Calculations on Nb2Se5 [Pmmn, No. 59] with HSE06+D3(BJ) yield a volume of 30.0 Å³ per atom.

With DFT-PBEsol, we obtain for Mg4Cd3Se5Te2 [R3m, No. 160] a volume of 22.7 Å³ per atom.

With DFT-PBEsol, we obtain for TiPdAu [I4mm, No. 107] (-3% uniaxial strain parallel to [110]) a volume of 15.5 Å³ per atom.

With DFT-PBEsol, we obtain for Hf2Zr2CrN5 [Immm, No. 71] (NM calculation) a volume of 11.0 Å³ per atom.

Calculations on LiAg2TaSe4 [I-4, No. 82] (-4.5% uniaxial strain parallel to [100]) with PET-OMat-S+D3(BJ) (machine-learned potential) yield a volume of 25.0 Å³ per atom.

With DFT-r2SCAN, we obtain for wurtzite ZnSe a volume of 22.8 Å³ per atom. Measurements on ZnSe (P63mc) find a volume of 22.39 Å³/atom (diffraction).

With DFT-PBEsol, we obtain for La2Pt8NiPd [P6/mmm, No. 191] (under biaxial strain of +1% in the (10-10) plane) a volume of 18.0 Å³ per atom.

With DFT-r2SCAN, we obtain for InAl4P4Sb [R3m] (+3% biaxial strain in the (0001) plane) a volume of 24.2 Å³ per atom.

With MACE-MPA-0 (machine-learned potential), we obtain for MoAg2Co [Cmcm, No. 63] a volume of 15.6 Å³ per atom.

Calculations on C5H5N3O [P-1, No. 2] with r²SCAN+D3(BJ) yield a volume of 9.3 Å³ per atom. Measurements on C5H5N3O (P-1) find a volume of 9.62 Å³/atom (122 K, diffraction).

Calculations on wurtzite GaAs (under biaxial strain of -3% in the (11-20) plane) with bond-order (force field) yield a volume of 21.9 Å³ per atom. In the lab, unstrained GaAs (F-43m) shows a volume of 22.59 Å³/atom (diffraction).

With r²SCAN+rVV10, we obtain for Ge2Ga2Se5 [P-3m1] a volume of 21.8 Å³ per atom.